First-principles data

[MACE-MPA-0 (machine-learned potential)] Fe1 Ir4 Ru1 [Pmmm, no. 47]: softest optical mode frequency at q = 0 (negative if unstable) = 85.59 1/cm
[GGA-PBEsol] Ga3 In1 La4 Zn8 [Fmm2, no. 42]: mean atomic volume = 20.2 Å³/atom
[HSE] Al3 Mo1 Ti2, (100)-oriented film, about 8 Å thick, orientation given in the ordered crystal's axes, with silicon in place of the outermost aluminum: density of states N(E) averaged over approximately EF ± 0.2 eV = 0.386 states/eV per atom
[HSE12s] rock-salt GaTe [Fm-3m], (110) surface, 10.2 Å film: density of states N(E) averaged over approximately EF ± 0.2 eV = 0.355 states/eV per atom
[PBE0] Si11 Sn1 [P31m, no. 157], neutral Si vacancy (site 5 of 5), simulation box of 36 atoms: maximum site-projected spin moment = 0.178 μ_B
[HSE] Ag1 Al5 [P4/mmm, no. 123], neutral H at an interstitial site, simulation box of 24 atoms (remark: doubtful): density of states N(E) averaged over approximately EF ± 0.4 eV = 0.290 states/eV per atom
[r²SCAN] Cd3S2Te [C2/c]: mean atomic volume = 23.0 Å³/atom
[HSEsol] Mn3 Pt1(311) surface [Pm-3m, no. 221], 6.5 Å slab (remark: doubtful: it includes the strain energy of another functional's geometry): specific surface energy = 0.33 J/m²
[r²SCAN] Pd1 Sc1 Si1(11-20) surface [P-6m2, no. 187], 10.6 Å slab (remark: doubtful: the cells may differ in a second way, such as a distortion that only some of them made, so their differences needn't come from the stated change): minimum atomic pair distance r_min = 2.410 Å
[PET-OMAD-S (machine-learned potential)] Ir3Rh3Ti2 [Pmmm]: mean atomic volume = 13.9 Å³/atom
[r²SCAN] Al5 Ga1 N6 [Amm2, no. 38], neutral N vacancy (site 2 of 6), 48-atom cell, μi = μi(pure element): formation energy = 5.86 eV
[HISS] Au3 Si2 Sr1(100) surface [C2/m, no. 12], 7.3 Å slab: work function φ = 3.45 eV
[HSE] Ba1 Pt3(10-10) surface [R-3m, no. 166], 6.6 Å slab: density of states N(E) averaged over approximately EF ± 0.2 eV = 0.382 states/eV per atom
[r²SCAN] Ca1 Cd2 Cs2 S4 [C2/m, no. 12], neutral Cd vacancy, 36-atom cell, μi = μi(pure element): formation energy = 3.80 eV
[HSE] rubidium hexafluorozirconate [P-3m1, no. 164], Cl at the F position, 1 of 18 replaced: unit-cell parameter a = 6.335 Å, unit cell dimension c = 5.025 Å, average distance from the impurity site to its closest neighbour = 2.526 Å, ΔV_atom/V_atom = 6.166 %
[r²SCAN+rVV10] Al1 Cr1 Se3 [Cmc21, no. 36]: hole conductivity effective mass (directional harmonic mean) = 0.714 m₀, maximum site-projected spin moment = 3.053 μ_B
[GGA-PBEsol] Al1 Ga2 P1 Sb2 [P1, no. 1]: calculated largest gap near EF = 0.204 eV, calculated HOMO-LUMO energy gap ΔEHL = 0.204 eV
[GGA-PBEsol] Ag5 Au3 [Pmm2, no. 25]: density of states N(E) averaged over approximately EF ± 0.4 eV = 0.286 states/eV per atom
[r²SCAN] Mo4 Nb3 [R3m, no. 160], neutral Nb vacancy (site 2 of 3), simulation box of 28 atoms: density of states N(E) averaged over approximately EF ± 0.4 eV = 0.670 states/eV per atom
[MS1] Ge2 Sn1 Te4(110) surface [C2/m, no. 12], 3.9 Å slab (remark: doubtful): density of states N(E) averaged over approximately EF ± 0.2 eV = 0.490 states/eV per atom
[HSE] Ca6 Cu2 N4 O1 S1 [I4/mmm, no. 139]: calculated E_gap = 0.00 eV
[HSE] Cu1 Ir3 La4 [Pmm2, no. 25]: density of states N(E) averaged over approximately EF ± 0.4 eV = 0.474 states/eV per atom
[r²SCAN+SOC] Bi2 La1 Pd1(100) surface [P4/nmm, no. 129], 9.3 Å slab: calculated E_gap = 0.00 eV
[r²SCAN] BaMnZnSe3 [Cmcm], Sb substituting for Se (6-fold site), 1 in 18 (remark: not the ground state): total magnetic moment per cell = 29 μ_B, maximum site-projected spin moment = 4.598 μ_B
[GGA-PBEsol] Ag3 Pd1, (100)-oriented film, ~12 Å slab cut parallel to {0001} of the hexagonal parent structure, with Au occupying the outermost Ag sites: work function φ = 5.21 eV
[GGA-PBEsol] Co1 Hf1 Rh1 Sc1(110) surface [F-43m, no. 216], 4.5 Å slab: density of states N(E) averaged over approximately EF ± 0.2 eV = 0.811 states/eV per atom, maximum site-projected spin moment = 0.000 μ_B
[LDA] Ba1 Ga1 In1 O4 [Imma, no. 74] (remark: doubtful: it includes the strain energy of another functional's geometry): E_form = -2.17 eV per atom
[r²SCAN] Mg1 O2 Zn1 [Pmma, no. 51]: calculated minimum direct band gap = 3.452 eV [expt.: Mg1 O2 Zn1 (alloy, P63mc): band gap = 4.5 eV (film)]
[HSE] Ga1 In1 K2 Te4 [I-4, no. 82]: mean atomic volume = 39.2 Å³/atom
[LDA] MgTi2Mo, (110) film, about 9 Å thick (on the ordered crystal's own axes), with Cd for the outermost Mg: density of states N(E) averaged over approximately EF ± 0.2 eV = 1.237 states/eV per atom
[GGA-PBEsol] Ca1 Ga2 Rh3 [P6/mmm, no. 191]: density of states N(E) averaged over approximately EF ± 0.4 eV = 0.598 states/eV per atom
[optB86b-vdW] Na2 Nb1 S4 V1 [P-6m2, no. 187], neutral S vacancy (3-fold site), simulation box of 32 atoms (remark: doubtful: the moment doesn't fit the electron count, so bands are partly filled on this k-mesh): total magnetic moment per cell = 3.54 μ_B, maximum site-projected spin moment = 1.319 μ_B